Computed values

formula, symmetry, functional, volume [Å³ per atom], experiment
Br2 In1 Na1, Cmcm, r²SCAN+rVV10, 28.9, -
Ir1 Li3 Pd1, R-3m, DFT-r2SCAN, 13.6, -
TiHO, Pmmn, rev-vdW-DF2, 10.6, -
Y2CI2, R-3m, r²SCAN+D4, 27.3, -
O12 Si5 Zn2, P1, DFT-r2SCAN, 13.4, -
Lu1 Sb2 Te2 Th1, P4mm, r²SCAN+rVV10, 28.4, -
Al1 S3 Si1, P-31m, r²SCAN+D4, 19.6, -
Mg1 Pt2 Zn1, P4/mmm, DFT-r2SCAN, 14.8, -
Al2 Cs1 Li1 Sb2, P3m1, DFT-r2SCAN, 30.1, -
Ga1 In1 S4 Zn1, I-4, DFT-HSE06, 23.1, -
Li2 S2 Y1, P6_3/mmc, r²SCAN+rVV10, 17.6, -
Ge1 Ir3 Zn2, P-62m, DFT-r2SCAN, 14.1, -
Ba1 Mg1 O6 Ta2, R3, DFT-r2SCAN, 12.7, -
hexagonal CaAl2O4, -, DFT-r2SCAN, 12.8, CaAl2O4 (P21/c): volume 12.73 Å³/atom (diffraction)
Sc1 Sr1 Tl2, Fm-3m, DFT-r2SCAN, 27.9, -
Ag2 Ra1 Tl1, Cmcm, DFT-r2SCAN, 30.6, -